Simulation summary

DFT (r2SCAN) predicts that WC-type MoN (P-6m2) has a cell volume per atom of 10 Å3/atom. As measured, MoN (P63mc) has a volume of 10.01 Å³/atom (diffraction).
r²SCAN+U gives GaFe7Ba8Si4O28 (P2) an enthalpy of formation of -2.7 eV/atom.
isotropic Eliashberg theory in PBEsol gives ScNb4C4H (I4/m) an isotropic Eliashberg T_c of 7.3 K.
DFT-PBEsol gives Al2CoMn (I4/mmm) a ρ_ph(300 K) along the most conductive axis of 25.40 uOhm cm, an abs(mean current spin polarization), e–ph scattering only of 0.00 % and a maximum current spin polarization in any direction (electron–phonon scattering only) of 0.00 %.
r²SCAN+rVV10 predicts that ordered NaSnBr1.5Cl1.5 (11-20) (R3) has an E_surf of 0.2 J/m^2.
hybrid DFT (HSE06) gives AcN (Fm-3m) a calculated E_g^dir of 0.58 eV.
r²SCAN+rVV10 predicts that BeSiSe3 (Cmc21) (no spin) has a cell volume per atom of 22 Å3/atom.
Boltzmann equation in PET-MAD, on a structure that the potential relaxed and DFT didn't gives YGeAsO6 (P312) (temperature: 300) an average κ_L at 300 K (MLIP, BTE) of 15.44 W/(m·K), a largest principal value of the lattice thermal conductivity tensor at 300 K (machine learning interatomic potential, phonon BTE) of 16.86 W/(m·K), a lattice thermal conductivity along the least conductive direction at 300 K (BTE, machine-learned potential) of 12.59 W/(m·K), a κ_ph anisotropy ratio (max/min, 300 K, MLFF + BTE) of 1.34, a mean phonon thermal conductivity κ_ph at 300 K for isotopically pure material (Boltzmann transport, machine-learned force field) of 15.58 W/(m·K) and a mean ratio of phonon linewidth to phonon frequency at 300 K from the Boltzmann equation with MLIP force constants of 0.95 %.
HSEsol gives ordered In0.5Al0.5P (Pna21) a cell volume per atom of 22 Å3/atom.
DFT (r2SCAN) gives LiCu2Mn6Te9 (Imm2) an enthalpy of formation of -0.5 eV/atom.
ensemble Monte Carlo (on r²SCAN's valleys corrected by HSE06) gives BeZn4O5 (I-4) (bands: hse06, direction: fastest, kelvin: 600, field: 100, length: 50) (remark: still rising where the simulation ends) a maximum of the electron velocity–field curve at 600 K of 2.24 10⁷ cm/s.
r²SCAN+U gives RhNiTeO6 (P42nm) (remark: without scattering by spins) a BTE-calculated LTC along the a axis at 300 K using r2SCAN+U of 25.46 W/(m·K), a κ_lat,b (300 K, BTE, r²SCAN+U) of 25.46 W/(m·K), a lattice thermal conductivity along the c axis at 300 K (BTE, r2SCAN+U) of 35.05 W/(m·K), a maximum directional κ_L at 300 K from the r2SCAN+U phonon Boltzmann transport equation of 35.05 W/(m·K) and a κ_l,avg (300 K, isotopically pure, BTE, r²SCAN+U) of 29.44 W/(m·K).
hybrid DFT (HSE06) predicts that ScHO (P21/c) has a lattice thermal conductivity along the most conductive direction at 300 K from the Boltzmann transport equation with HSE06 of 37.63 W/(m·K).
hybrid DFT (HSE06) predicts that wurtzite AlSb has a calculated band gap of 1.6 eV. In experiments on AlSb (zincblende, F-43m), the band gap is 1.6 eV (0 K).
DFT (LDA) gives Ga3CuSr (I4mm) a mass density of 6.50 g cm⁻³, a decomposition energy ΔE_d (compound minus competing phases) of -9 meV atom⁻¹ and an electronic density of states at the Fermi level N(E_F) of 0.34 per eV per atom.
Boltzmann equation in PET-OMat, on a structure that the potential relaxed and DFT didn't predicts that VPtO4 (C2/m) (temperature: 300) has a mean ratio of phonon linewidth to phonon frequency at 300 K from the Boltzmann equation with MLIP force constants of 0.90 %, a proportion of lattice thermal conductivity due to interband phonon tunnelling at 300 K (Boltzmann transport, machine-learned interatomic potential) of 0.45 %, a four-phonon scattering fraction for heat-carrying phonons at 300 K (BTE, MLIP) of 3.5 % and a MLIP-BTE mean free path Λ_50 at 50% thermal conductivity accumulation at 300 K of 123.6 nm.